Calculated properties

r²SCAN gives AcNiO3 [Pm-3m] a max. atomic moment of 1.04 Bohr magnetons, a magnetization of 0.20 T, a modulus of the electron spin polarization P(EF) of 100 % and an energy advantage of parallel spin alignment over the best alternative arrangement of 9 meV per magnetic atom. HSEsol gives Li2ZnSnSe4 [Pc] an average volume per atom of 24.2 A^3/atom. Experiment gives Li2ZnSnSe4 (Pc) a volume of 24.45 Å³/atom (296 K, diffraction). r²SCAN gives RbFeCl4 [Pnma, no. 62] a r2SCAN saturation magnetization μ_0M_s of 0.00 T. HSE gives CsAgP2 [C2/m] a calculated bandgap energy of 0.69 eV. r²SCAN gives K2NiF4-type Rb2MnF4 a magnetic moment per atom of 0.00 μB/atom. r²SCAN predicts that Ba3Ir4Tl4 [I-43m, no. 217] has a magnetic moment per atom of 0.00 μB/atom. r²SCAN gives K4AuTlSn3 [Cc, no. 9] a theoretical density of 4.64 g/cc and an E_coh per atom of 2.45 eV atom⁻¹. r2SCAN+U predicts that BiMnTaO6 [P-31c, no. 163] has a calculated bandgap energy of 1.54 eV. HSE gives Na4WO5 [I4, no. 79] a calculated lowest direct bandgap of 5.22 eV. r²SCAN gives YZn2Ga2 [I4/mmm] a formation enthalpy of -0.52 eV atom⁻¹. GGA-PBE gives CaAlB3 [Pnma] an average volume per atom of 12.8 A^3/atom. r²SCAN gives B2O3 [P61, no. 169] a high-frequency dielectric constant ε∞ (r2SCAN) of 2.98. HSE gives Cr2S3 [R-3c, no. 167] a calculated lowest direct bandgap of 1.60 eV and a theoretical density of 3.89 g/cc. When Cr2S3 (R-3) is measured, the band gap is 0.98 eV (powder, UV-Vis absorption). When Cr2S3 (phase not stated) is measured, the density is 3.77 g/cm³ (292 K). r²SCAN gives V3Cr3Si2 [R32, no. 155] a B0 of 239 GPa. HSE gives CaSeO4 [I41/a] a magnetic moment per atom of 0.00 μB/atom. GGA-PBE predicts that BaFe2O3S [P-31m] has a magnetic moment per atom of 0.00 μB/atom. r2SCAN+U gives Li4Mn3O8 [F222] (element: Li) a mean binding energy of lithium atoms occupying interstitial voids of 3.77 eV atom⁻¹, an average Li insertion potential vs. Li metal of 3.77 V, a volume expansion upon Li insertion of 4.1 % and a decomposition energy after filling with lithium (negative if stable) of 27 meV atom⁻¹. r²SCAN predicts that CeRuB2 [Pnma] has a formation enthalpy of -0.61 eV atom⁻¹. r2SCAN+rVV10 predicts that triclinic NaCrF3 has a magnetic moment per atom of 0.00 μB/atom. r²SCAN gives Mn2SiO4 [Cmcm, no. 63] a calculated bandgap energy of 2.41 eV. r²SCAN predicts that YCuSe2 [Pnma] has an average volume per atom of 23.5 A^3/atom. r²SCAN gives KMnRhS3 [Cmcm, no. 63] a formation enthalpy of -0.95 eV atom⁻¹. r2SCAN+U+rVV10 gives Rb2NiMnBr6 [I4/m] an average volume per atom of 28.3 A^3/atom. GGA-PBE gives VO2 [Pa-3] a max. atomic moment of 0.92 Bohr magnetons, a magnetization of 0.42 T, a modulus of the electron spin polarization P(EF) of 100 % and an energy advantage of parallel spin alignment over the best alternative arrangement of 77 meV per magnetic atom.